Calculated properties

NiCd (Fd-3m) by r2SCAN => V/N 15.2 Å3/atom [lab value: volume 15.39 Å³/atom (diffraction)]
TaNbMoSi6 (P2) by r2SCAN => crystallographic density Dx 7.05 g/cc, formation energy ΔEcp relative to the most competing phases 24 meV per atom, E_coh per atom 5.79 eV atom⁻¹, density of states at the Fermi energy 0.28 per eV per atom
ReCoB (Pnma), treated as non-magnetic by r2SCAN => ΔEf -0.22 eV atom⁻¹
Ag3NOF8 (P4/n), (001) slab by r2SCAN+rVV10 => surface energy 0.21 J/m²
InBr3 (Fddd) by r2SCAN => bulk elastic modulus 13 GPa
Na2Si2O5 (P2_1) by r2SCAN => total (electronic + ionic) dielectric constant 4.9
La2RhIrB2 (P2_1) by r2SCAN => line resistivity at 8 nm linewidth and 300 K (square cross-section, r2SCAN) 129.4 micro-ohm cm
Cu2SiTe2Se (Cmc21) by r2SCAN => LTC in the direction of easiest heat flow at room temperature from the phonon Boltzmann equation at the r2SCAN level 5.17 W/(m K)